First-principles data

Fe3GaMn2S8 (R-3m, #166)
functional: GGA-PBEsol
net magnetic moment μ: 0.47 μB per atom

As2CoLa (P4/nmm, #129)
functional: WC
net magnetic moment μ: 0.08 μB per atom

Cr3Hf2N6Nb (P3m1, #156)
functional: GGA-PBEsol
net magnetic moment μ: 0.60 μB per atom

BeMnTe2 (I-42d, #122)
functional: DFT-LDA
net magnetic moment μ: 0.00 μB per atom

Chevrel-phase Mo6NpSe8 (R-3, #148)
functional: GGA-PBEsol
net magnetic moment μ: 0.22 μB per atom

CuNi3 (Pmmn, #59)
functional: DFT-LDA
net magnetic moment μ: 0.34 μB per atom

Ca3Ni4Sr (P3m1, #156)
functional: r2SCAN+rVV10
net magnetic moment μ: 0.06 μB per atom

FeNi3 (Pmmm, #47)
functional: HSE
net magnetic moment μ: 1.39 μB per atom
lab value: FeNi3 (Pm-3m): saturation moment per atom 1.183 μB (magnetic induction)

BPt4U (P6/mmm, #191), +1% biaxial strain in the (11-20) plane
functional: HISS
remark: doubtful: the cells may be in different spin or electronic states, so their differences needn't come from the stated change
net magnetic moment μ: 0.34 μB per atom

Ca2CoPt3 (C2/m, #12)
functional: GGA-PBEsol
net magnetic moment μ: 0.00 μB per atom

Ag3Al3Co2 (P4/mmm, #123)
functional: SCAN+rVV10
net magnetic moment μ: 0.28 μB per atom

Fe2AuPdNi4 (P4/mmm)
functional: BEEF-vdW
net magnetic moment μ: 1.11 μB per atom

MnAlBSnO6 (R3), on the lattice of HgAlBSnO6
functional: GGA-PBEsol
net magnetic moment μ: 0.50 μB per atom

CrS (P63/mmc)
functional: LAK
remark: not the ground state
net magnetic moment μ: 2.00 μB per atom

K2FeRuO6 (R3m), -1.5% uniaxial strain along [0001]
functional: OFR2
net magnetic moment μ: 0.16 μB per atom

TiVO4 (I-4m2), on the lattice of TiNbO4
functional: DFT-LDA
net magnetic moment μ: 0.17 μB per atom

Cu2MnS3SeSi (Cm, #8)
functional: rSCAN
net magnetic moment μ: 0.62 μB per atom

Fe7Pd5Pt2 (P4/mmm, #123)
functional: GGA-PBEsol
net magnetic moment μ: 1.63 μB per atom

MnRu3Ga4 (P4/mmm)
functional: rMS-RPBEl
net magnetic moment μ: 0.35 μB per atom

Al2CCr5N2 (R-3m, #166), on the lattice of Ti5Al2CN2
functional: GGA-PBEsol
net magnetic moment μ: 0.75 μB per atom

DyCsSe2 (R-3m)
functional: HISS
net magnetic moment μ: 1.25 μB per atom

Co2Ru5 (C2/m, #12), spins parallel
functional: AM05
net magnetic moment μ: 0.41 μB per atom

Cu2MgO6Zn3 (P31m, #157)
functional: r²SCAN
net magnetic moment μ: 0.17 μB per atom

VFe5Cu2 (I4/mmm)
functional: r²SCAN
remark: doubtful
net magnetic moment μ: 1.44 μB per atom

Heusler Co2SnZr
functional: DFT-LDA
net magnetic moment μ: 0.44 μB per atom
lab value: saturation moment per atom 0.453 μB (Heusler)

MnAu2Sn (Fm-3m), +0.75% uniaxial strain along [111]
functional: GGA-PBEsol
net magnetic moment μ: 1.04 μB per atom

Ag4Co3Cu (P3m1, #156)
functional: r2SCAN+rVV10
net magnetic moment μ: 0.73 μB per atom

Gd2Ag2In (P4/mbm), on the lattice of Gd2Ni2In
functional: HSEsol
net magnetic moment μ: 3.00 μB per atom

Li2O3Ru (C2/c, #15), C2 order with 56% unlike pairs
functional: SOGGA11
net magnetic moment μ: 0.19 μB per atom

AlMnNbPt (F-43m, #216)
functional: DFT-LDA
net magnetic moment μ: 0.00 μB per atom

CmCl3 (P63/m), +2.4% shear strain between [11-20] and [1-100]
functional: HSE
net magnetic moment μ: 1.75 μB per atom

AuCo2Sn (P4/mmm, #123), +2% biaxial strain in the (100) plane, other dimensions held
functional: GGA-PBEsol
net magnetic moment μ: 0.31 μB per atom